How well do first-principles methods describe AgHgPS4 (Pc)?

### Band gap
| source | value | notes |
|---|---|---|
| r2SCAN+SOC | 1.85 eV | calculated |
| rMS-RPBEl | 1.83 eV | calculated |
| TASK | 2.36 eV | calculated |
| r2SCAN | 1.85 eV | calculated |
| HSE06 | 2.53 eV | calculated |
| LDA | 1.60 eV | calculated |
| PBEsol | 1.42 eV | calculated |
| PBEsol+D3(BJ) | 1.45 eV | calculated |
| B3PW91 | 2.89 eV | calculated |
| measured | 2.63 eV | optical band gap |